{"compound": "In2AlAs3", "space_group": "Imm2", "system": "(010) surface, 12.6 Å film", "method": "LDA", "calculated direct band gap [eV]": 0.836}
{"compound": "nevskite (BiSe)", "space_group": "P-3m1", "system": "Sb substituting for Bi (site 2 of 3), 4.17% Sb", "method": "LDA", "calculated energy separation between the highest filled and lowest empty states [eV]": 0.000}
{"compound": "PtTe2", "system": "Bi substituting for Pt in a sheet, 1 in 12", "method": "HSE", "calculated largest gap near EF [eV]": 0.740, "calculated energy separation between the highest filled and lowest empty states [eV]": 0.329, "total magnetic moment per cell [μB]": 1, "largest local magnetic moment (spin contribution) [μB]": 0.089}
{"compound": "W2Mo2TeS3Se4", "space_group": "No. 6", "method": "PBE+D3(BJ)", "V/N [Å³/atom]": 19.4}
{"compound": "cubic silicon diphosphide", "system": "neutral silicon vacancy defect, 24-atom cell", "method": "r²SCAN", "electronic DOS in a window of about ±0.4 eV centered on the Fermi energy [states/eV per atom]": 0.289}
{"compound": "Mg2Cd3SeTe4", "space_group": "No. 8", "method": "SevenNet-l3i5 (machine-learned potential)", "remark": "without LO-TO splitting", "maximum zone-center phonon frequency (no LO-TO splitting) [cm-1]": 244}
{"compound": "HfSnSe4 (hafnium tin selenide)", "space_group": "No. 12", "system": "isolated sheet, 2 layers", "method": "LDA", "electronic DOS in a window of about ±0.2 eV centered on the Fermi energy [states/eV per atom]": 0.247}
{"compound": "TaNbC", "space_group": "P3m1", "system": "(11-20) surface, 4.7 Å film", "method": "GGA-PBEsol", "surface energy [J/m^2]": 3.49}
{"compound": "CsRbO2 (cesium rubidium oxide)", "space_group": "No. 44", "system": "(100) facet, 8.4 Å film", "method": "SevenNet-0 (machine-learned potential)", "surface energy [J/m^2]": 0.29}
{"compound": "calcium disilicide", "system": "(11-20)-oriented slab, about 8 Å thick, with Mg for the outermost Ca", "method": "GGA-PBEsol", "calculated bandgap [eV]": 0.00}
{"compound": "lanthanum pentaphosphide", "space_group": "No. 11", "system": "neutral lanthanum vacancy defect, 36-atom cell, La-rich", "method": "GGA-PBEsol", "formation enthalpy [eV]": 5.12}
{"compound": "In4AlSb5 (indium aluminum antimonide)", "space_group": "No. 160", "system": "(11-20) facet, 6.8 Å film", "method": "GGA-PBEsol", "surface energy [J/m^2]": 0.49}
{"compound": "NbSnS2Se2", "space_group": "No. 25", "method": "r²SCAN", "electronic DOS in a window of about ±0.4 eV centered on the Fermi energy [states/eV per atom]": 0.299}
{"compound": "LiF", "system": "(001) film, about 10 Å thick", "method": "HSE06@PBE", "ionization potential (IP) [eV]": 9.44}
{"compound": "lanthanum aluminum germanide", "space_group": "No. 109", "method": "GGA-PBE", "remark": "doubtful", "electronic DOS in a window of about ±0.2 eV centered on the Fermi energy [states/eV per atom]": 0.232}
{"compound": "WZ aluminum arsenide", "system": "zinc dopant on an aluminum site, 1 in 18", "method": "r²SCAN", "calculated largest gap near EF [eV]": 2.066, "calculated energy separation between the highest filled and lowest empty states [eV]": 0.000, "lab value": "undoped AlAs (F-43m): band gap = 2.17 eV (300 K)"}
{"compound": "InAlPSb", "space_group": "No. 156", "system": "lead dopant on an indium site, 1 in 9", "method": "GGA-PBE", "substitutional energy [eV]": 1.13}
{"compound": "Ta2NbC3 (tantalum niobium carbide)", "space_group": "No. 155", "method": "GGA-PBEsol", "E_form [eV/atom]": -0.24}
{"compound": "Fe2Pt3Pd3 intermetallic", "space_group": "No. 99", "method": "SevenNet-0 (machine-learned potential)", "E_form [eV/atom]": -0.12}
{"compound": "Mo3SSe5", "space_group": "No. 8", "method": "GLLB-SC", "hole effective mass (harmonic mean over directions) [m_e]": 0.952}
{"compound": "WCrTe4 (tungsten chromium telluride)", "space_group": "No. 187", "system": "neutral tellurium self-interstitial, 24-atom cell", "method": "GGA-PBE", "electronic DOS in a window of about ±0.4 eV centered on the Fermi energy [states/eV per atom]": 0.363, "total magnetic moment per cell [μB]": 0.000, "largest local magnetic moment (spin contribution) [μB]": 0.000}
{"compound": "Zn2SeTe", "space_group": "No. 156", "system": "phosphorus dopant on a tellurium site, 1 in 9", "method": "GGA-PBEsol", "unit-cell parameter a [angstrom]": 4.081, "c-axis lattice parameter [angstrom]": 6.779, "⟨dNN⟩ (dopant site, 4-fold coordination) [angstrom]": 2.297, "relative variation of the volume per atom [%]": -2.290}
{"compound": "TiNb2TaC4", "space_group": "P2/m", "system": "Hf substituting for Ta, 1 in 4", "method": "r2SCAN+D3(BJ)+SOC", "electronic DOS in a window of about ±0.4 eV centered on the Fermi energy [states/eV per atom]": 0.318}
{"compound": "Zn2PBr", "space_group": "No. 156", "system": "tellurium dopant on a phosphorus site, 1 in 9", "method": "r²SCAN", "substitutional energy [eV]": 0.62}
{"compound": "HfZrTiGeO8", "space_group": "No. 82", "method": "r²SCAN", "hole effective mass (harmonic mean over directions) [m_e]": 2.101}
{"compound": "ScInN2 (scandium indium nitride)", "space_group": "No. 166", "system": "neutral nitrogen vacancy defect, 28-atom cell", "method": "RPBE", "calculated largest gap near EF [eV]": 1.559, "calculated energy separation between the highest filled and lowest empty states [eV]": 0.000}
{"compound": "PdNb2S6 (palladium niobium sulfide)", "space_group": "No. 12", "system": "isolated sheet, 1 layer", "method": "revPBE", "electronic DOS in a window of about ±0.2 eV centered on the Fermi energy [states/eV per atom]": 0.167}
{"compound": "InSb2S4Cl", "space_group": "C2/m", "system": "sheet, 2 layers", "method": "PBE+D3(BJ)", "cleavage energy [J/m^2]": 0.51}
{"compound": "Hf3ZrSe8 (hafnium zirconium selenide)", "space_group": "No. 164", "method": "PBE+D3(BJ)", "density [g cm⁻³]": 7.177, "mean nearest-neighbour distance [angstrom]": 2.668, "unit-cell parameter a [angstrom]": 7.444, "c-axis lattice parameter [angstrom]": 6.068, "average bond length from Hf to its 6 closest atoms [angstrom]": 2.667, "average bond length from Zr to its 6 closest atoms [angstrom]": 2.685}
{"compound": "GaAl2P3", "space_group": "P3m1", "system": "(11-20) surface, 5.8 Å film", "method": "AM05", "remark": "doubtful: it includes the strain energy of another functional's geometry", "surface energy [J/m^2]": 0.98}
{"compound": "CuInSeS", "space_group": "No. 9", "system": "(010) facet, 11.9 Å film", "method": "HSEsol", "E_vac − E_CBM [eV]": 4.32}
{"compound": "magnesium tin nitride", "space_group": "No. 160", "system": "(11-20) facet, 6.8 Å film", "method": "HSE", "calculated direct band gap [eV]": 1.381, "lab value": "bulk MgSnN2 (alloy, Fm-3m): band gap = 2.3 eV"}